Computed values

compound, space group, functional, result, expt.
CsAg3S2, C2/m, r²SCAN, electron density of states mass 0.28 m_e; effective density of conduction states at 300 K 3.7e+18 per cm³; distance to the next conduction band 1.17 eV; hole mass 0.89 m_e; hole density of states mass 2.6 m_e; effective density of valence states at 300 K 1e+20 per cm³, -
KMnN2, Cmce, r²SCAN, nearest neighbours (Mn–N) 1.72 Å; nearest neighbours (K–N) 2.83 Å, -
Fe6GaSi, P4/mmm, r²SCAN, formation energy -0.2 eV/atom, -
RbLi2AsSe4, I-42m, r2SCAN+rVV10, mean electron effective mass 0.55 m_e, -
Sr2Zn3Al4Sn, P-4m2, r²SCAN, permittivity at 633 nm (ε1) 2.3; permittivity at 633 nm (ε2) 31, -
Sc4RuCu3, P4/mmm, r²SCAN, mean Bader charge (Sc) 1.49 e; mean Bader charge (Ru) -1.76 e; mean Bader charge (Cu) -1.40 e, -
RbNaZn2Sb2, P-3m1, r2SCAN+rVV10, bulk over shear modulus 1.38; longitudinal sound speed 3.59 km/s; transverse sound speed 2.18 km/s; mean sound speed 2.41 km/s; Debye temperature 234 K; minimum lattice thermal conductivity 0.47 W/(m K), -
HgSn2Bi2, P4/mbm, HSE06, calculated band gap 0.0 eV, -
CaFeSn3, I4mm, r²SCAN, nearest neighbours (Fe–Sn) 2.48 Å; nearest neighbours (Ca–Sn) 3.43 Å, -
Rb2InP2S7, C2/m, HSE06, calculated least direct gap 2.96 eV; calculated band gap with spin-orbit coupling 2.96 eV, "Rb2InP2S7 (alpha, monoclinic P2_1/n, P21/c): band gap = 3.23 eV (powder, 300 K, UV-vis diffuse reflectance)"
Zr4C3P, P63/mmc, r²SCAN, resistivity times mean free path along worst axis 130 ×10⁻¹⁶ Ω m², -
YMg11Pt, C2/m, r²SCAN, electrons outside the atoms per formula unit 4.14, -
SrBi2IrO6, P21/c, r²SCAN, largest spin moment within a sphere 0.46 μB; best other order less best altermagnet -4.2 meV per magnetic atom, -
Na2SbF5, P212121, r²SCAN, hole mass (along b) 5.5 m_e; hole mass (along a) 8.7 m_e; hole mass (along c) 24 m_e, -
WFe4Pt, F-43m, r2SCAN with spin–orbit coupling, "orbital moments (spins along a, W) -0.042 μB; orbital moments (spins along a, Fe) 0.066 μB; orbital moments (spins along a, Pt) 0.036 μB", -
CoIr, C2/m, r²SCAN, reflectance (450 nm) 64 %; reflectance (550 nm) 65 %; reflectance (633 nm) 67 %; reflectance (650 nm) 68 %, -
Sc2Mn2Ge2C, I4/mmm, r²SCAN, volume 16 Å³/atom, -
C10H20N6NiO8S2, P-1, HSE06, calculated band gap 3.7 eV, -
MgPt4In3, I4/mmm, r²SCAN, formation energy -0.6 eV/atom, -
Pd9Au2Sb, P4/mmm, r²SCAN, field gradient Vzz (Sb) -4.34 ×10²¹ V/m²; field gradient's asymmetry (Sb) 0.00; quadrupole coupling size (Sb) 57.0 MHz; highest NQR line (Sb) 17.1 MHz, -
SrPd3P, P4mm, r²SCAN, reflectance (450 nm) 52 %; reflectance (550 nm) 48 %; reflectance (633 nm) 49 %; reflectance (650 nm) 49 %, -
Ca2CuZn2P3, P63/mmc, r2SCAN shifted to the HSE06 gap, refractive index at long wavelengths 3.09; electronic permittivity 9.56; refractive index at 589 nm 3.57; birefringence at long wavelengths 0.097; birefringence at 589 nm 0.185; onset of direct absorption at 1 per μm 2.33 eV, -
CaPd2Al9, I41/amd, r²SCAN, nearest neighbours (Pd–Al) 2.61 Å; nearest neighbours (Ca–Al) 3.33 Å, -
Nb2WMo, P4/mmm, r²SCAN, nearest neighbours (Nb–Mo) 2.79 Å; nearest neighbours (Nb–W) 2.80 Å, -